DFT results

Compound; Symmetry; Method; Atomic volume [Å^3/atom]; expt.
Ba2SrLa5Ga12; Pmm2; r2SCAN+rVV10; 26.9; -
Bi1 Hg2 K12 Te5; R-3m, no. 166; r2SCAN+rVV10; 42.9; -
Y3Zr2Sn2Sb; P4/nmm; r2SCAN; 27.3; -
Cu2 S4 Si1 Zn1; Cmcm, no. 63; r2SCAN; 18.9; Cu2 S4 Si1 Zn1 (Pmn21): volume = 18.26 Å³/atom (296 K, diffraction)
MAX-phase Nb2GeC; -; r2SCAN+rVV10; 14.3; -
La4 Li3 O4 Sb1 Te3 Zn1; Cm, no. 8; r2SCAN; 21.6; -
Au1 Cs2; R-3m, no. 166; r2SCAN+rVV10; 64.5; -
Ba4 Cr1 Fe3 O32 S8; P1, no. 1; r2SCAN+U; 14.3; -
Ba2PdHfO6; Fm-3m; r2SCAN; 13.6; -
ilmenite NaSbO3; -; r2SCAN; 13.0; volume = 12.92 Å³/atom (diffraction)
Ca2 Cs1 Li1 O10 Re2; Cmcm, no. 63; r2SCAN; 16.4; -
Al7 Cu15 Ga8 Sr1 Te32 Zn1; P1, no. 1; HSEsol; 27.2; -